Calculated properties

- rutile GeO2 (space group P42/mnm): SCAN volume 9 Å³ per atom [experimental value: volume 9.23 Å³/atom (diffraction)]
- Cu2SnBi (space group P3m1): PBEsol volume 20 Å³ per atom